Simulation summary

compound & space group & case & measured & method & remark & calculated band gap [eV] \\
\hline
A15 Zr3Sn & Pm-3n & - & band gap = 0 eV (A15, a metal, no gap) & DFT-r2SCAN & - & 0.0 \\
Sn8PbSi & I-4 & - & - & DFT-r2SCAN & - & 0.0 \\
4H-tin disulfide & - & shear strain of +3.6% between the [0001] and [1-100] directions & unstrained SnS2 (4-layer polytype, P63mc): band gap = 2.22 eV (optical absorption) & r2SCAN+D3(BJ) & - & 1.6 \\
ordered In$_{0.2}$Ga$_{0.8}$Sb & R3m, no. 160 & - & - & DFT-HSE06 & - & 0.4 \\
Nb2O2IBr3 & P1 & - & - & DFT (LDA) & doubtful & 0.5 \\
Rb2KAlF6 & P-3m1 & - & - & DD-r2SCANH+SOC & - & 12.0 \\
wurtzite zinc oxide & - & shear strain of +5.4% between the [1-100] and [11-20] directions & unstrained ZnO (P63mc): band gap = 3.4 eV (0 K) & r2SCANh & - & 2.0 \\
ordered Sc$_{0.25}$Ga$_{0.5}$Al$_{0.25}$N & P-42m, no. 111 & (100) biaxial strain, ε = -2.4% & - & DFT-HSE06 & - & 3.9 \\
C$_2$LiO$_2$ & C2/m, no. 12 & - & - & DD-PBE0 & - & 5.4 \\
CNNaO & R3m, no. 160 & - & - & PBE0 & - & 6.7 \\
Cu$_3$HgPd$_2$ & P-3m1, no. 164 & - & - & DFT-HSE06 & - & 0.0 \\
CePdSb & P6$_3$/mmc, no. 194 & - & - & HISS & - & 0.0 \\
ordered Hg$_{0.75}$Cd$_{0.25}$Se$_{0.5}$Te$_{0.5}$ & R3m, no. 160 & - & - & TASK & - & 0.0 \\
wurtzite aluminum nitride & - & -2.25% (11-20) biaxial strain, out-of-plane dimension fixed & unstrained AlN (2H, P63mc): band gap = 6.2 eV (direct) & DFT-PBEsol & - & 4.4 \\
ordered Mg$_{0.2}$Cd$_{0.8}$Te & I-4m2, no. 119 & - & - & DFT-r2SCAN & - & 1.5 \\
HKRb$_2$Te & P4/mmm, no. 123 & - & - & LDA (VWN) & - & 2.2 \\